{"formula": "rhombohedral graphite (C)", "sg": "R-3m", "case": "-1% biaxial strain in the (0001) plane", "measured": "unstrained C (diamond, Fd-3m): highest zone-centre phonon 1332.3 cm⁻¹ (Raman)", "xc": "rev-vdW-DF2", "remark": "without LO-TO splitting", "highest Γ-point phonon frequency [cm^-1]": 1617}
{"formula": "LiNa3O2", "sg": "Pn-3m", "xc": "HSE", "calculated electronic band gap [eV]": 4.00}
{"formula": "AlB3N4", "sg": "Imm2", "xc": "PBE+D3(BJ)", "volume [A^3/atom]": 10.3}
{"formula": "Ba2O6SnZr", "sg": "P4/mmm", "xc": "LDA", "remark": "doubtful: it includes the strain energy of another functional's geometry", "E_form [eV atom⁻¹]": -3.13}
{"formula": "Hf3O8Zr", "sg": "Amm2", "case": "+1.5% biaxial strain in the (010) plane", "xc": "GGA-PBEsol", "maximum first-shell bond length around hafnium [Å]": 2.068, "strain along the (010) plane normal [%]": -1.163}
{"formula": "Rh", "sg": "Fm-3m", "measured": "volume 13.75 Å³/atom (diffraction)", "xc": "MEAM (force field)", "volume [A^3/atom]": 13.7}
{"formula": "zirconium dodecaboride (ZrB12)", "sg": "Fm-3m", "measured": "band gap 0 eV (a metal, no gap)", "xc": "revPBE", "calculated electronic band gap [eV]": 0.00}
{"formula": "SSeTe2Zn4", "sg": "P3m1", "xc": "GGA-PBE", "calculated minimum direct band gap [eV]": 0.368}
{"formula": "O6Si2Ti", "sg": "C2", "xc": "PBE0", "calculated electronic band gap [eV]": 6.67}
{"formula": "BeS2SeZn2", "sg": "P3m1", "xc": "GGA-PBEsol", "static dielectric constant ε0": 9.1}
{"formula": "weberite-type AlF7Na2Ni", "case": "+2.4% shear strain between [100] and [001]", "xc": "GGA-PBEsol", "average nearest-neighbour interatomic distance [Å]": 1.934, "shortest Ni–neighbor distance in the first coordination shell [Å]": 1.962, "maximum first-shell bond length around nickel [Å]": 1.987}
{"formula": "NiRuSi", "sg": "F-43m", "xc": "GGA-PBE", "remark": "without LO-TO splitting", "highest Γ-point phonon frequency [cm^-1]": 278}
{"formula": "Al5CoNi3Ru", "sg": "Amm2", "case": "+1.5% uniaxial strain along [010]", "xc": "LDA", "calculated electronic band gap [eV]": 0.00}
{"formula": "C4HfSi3", "sg": "P3m1", "case": "at 3 GPa", "xc": "GGA-PBE", "harmonic mean of the directional hole effective masses [m0]": 0.395}
{"formula": "O4SiSn", "sg": "P63mc", "xc": "r2SCAN+rVV10", "calculated minimum direct band gap [eV]": 3.744}
{"formula": "InNaO6Zr2", "sg": "P4/mmm", "xc": "GGA-PBEsol", "remark": "doubtful", "density of states within about 0.2 eV of the Fermi energy [states/eV per atom]": 0.098}